First-principles data

Compound	Space group	System	Method	Remark	Result	expt.
H₄Pb₂CuO₄I₂	No. 99	-	SCAN	-	highest spin moment of any atom 0.681 μ_B	-
InSbSe4	P1	-	rVV10	-	average volume per atom 27.4 Å^3/atom	-
Co2FeNiS6	R3	+1.5% uniaxial strain along [0001]	PBEsol	-	mean transverse strain ε_trans -0.467 %	-
CF₂OS	No. 14	-0.75% biaxial strain in the (010) plane	r2SCAN+rVV10	-	calculated direct gap Eg,dir 3.590 eV	-
Ga₂Y₂Sc₃N₇	No. 160	-2.4% biaxial strain in the (0001) plane	SevenNet-l3i5 (machine-learned potential)	-	average volume per atom 11.6 Å^3/atom	-
pyrite-type MnTe2	Pa-3	-	SCAN+rVV10	doubtful: differences from other cells or methods may come from unequal k-meshes, smearings or other settings	DOS spin polarization near EF -53.97 %	-
B2 TiRu	Pm-3m	-1% uniaxial strain along [111]	r2SCAN	-	reflectivity R(λ = 589 nm) 59.49 %; 589 nm refractive index 5.701; extinction coefficient k at 589 nm 3.375; 193 nm refractive index 0.852; extinction coefficient k at 193 nm 2.882	-
Bi₂Sb₄SeTe₈	No. 8	+3.6% biaxial strain in the (001) plane	HSE06+D3	-	unit cell dimension a 23.03 Å; cell length b 4.429 Å; c-axis length 11.09 Å; volumetric mass density 6.642 g/cc; mean nearest-neighbor separation 2.993 Å; minimum distance from Sb to its nearest neighbors 2.713 Å	-
Sc2SbS	R-3m	-	r2SCAN	-	bulk modulus B0 83 GPa	-
AlWBa₂O₆	No. 225	-	optPBE-vdW	-	enthalpy of formation -2.94 eV per atom	-
Pd₆Ba₂GeAs	No. 166	-	PBEsol	-	enthalpy of formation -0.63 eV per atom	-
ordered La₂S₀.₅Se₂.₅	No. 71	-	EV93	-	calculated direct gap Eg,dir 1.236 eV	-
ReMnB₈	No. 10	on the lattice of MnFeB8	PBEsol+DMFT	-	calculated Eg 0.00 eV	-
NaAg3HfS4	P-43m	-	SOGGA11	-	stiffness matrix element C44 11.78 GPa; Poisson's ratio (Voigt–Reuss–Hill average) 0.264; polycrystalline longitudinal elastic wave velocity vl 3.243 km s⁻¹; polycrystalline transverse sound velocity 1.836 km s⁻¹; elastic Debye temperature θD 199.8 K	-
Al6Si5	R-3c	-1% uniaxial strain along [0001]	MN12-SX	-	effective mass of electrons 0.45 mₑ	-
ordered K₀.₅Na₀.₅TaO₃	No. 38	+4.5% biaxial strain in the (001) plane	PBEsol	-	E_strain 55.26 meV per atom; half-trace of the in-plane stress tensor (compression negative) 14.91 GPa	-
GaPt₆Ge	No. 121	+1.6% biaxial strain in the (001) plane	PET-OMat-S (machine-learned potential)	-	average volume per atom 15.6 Å^3/atom	-
ordered ZnS₀.₅Se₀.₅	No. 8	+1% uniaxial strain along [100]	r2SCAN	-	unit cell dimension a 14.62 Å; cell length b 3.895 Å; c-axis length 6.760 Å; volumetric mass density 4.734 g/cc; mean nearest-neighbor separation 2.370 Å; minimum distance from S to its nearest neighbors 2.332 Å	-
MgCd3Se4	C2/m	+3% uniaxial strain along [100]	vdW-DF	-	electronic density of states near the Fermi level (within about 0.2 eV) 0.075 states/eV per atom	-
gadolinium cuprate	No. 139	-	r2SCAN-L	-	electronic density of states near the Fermi level (within about 0.2 eV) 0.102 states/eV per atom; DOS spin polarization near EF 3.30 %; highest spin moment of any atom 6.730 μ_B	-
NbBiSn₂O₆	No. 146	-	LDA	-	directionally averaged hole effective mass (harmonic mean) 0.596 mₑ	-
C₇H₁₂Cl₆N₆O₆	No. 5	at 3 GPa	rVV10	-	average volume per atom 10.5 Å^3/atom	C7H12Cl6N6O6 (C2) at ambient pressure: volume 12.30 Å³/atom (295 K, diffraction)
GaRhZr₄	No. 124	-	PET-OMat-S (machine-learned potential)	-	average volume per atom 20.3 Å^3/atom	-
titanium monotelluride	No. 187	-	r2SCAN+D3(BJ)-ATM	-	electronic density of states near the Fermi level (within about 0.2 eV) 0.292 states/eV per atom; Fermi velocity averaged over the Fermi surface 2.064 10⁵ m/s	-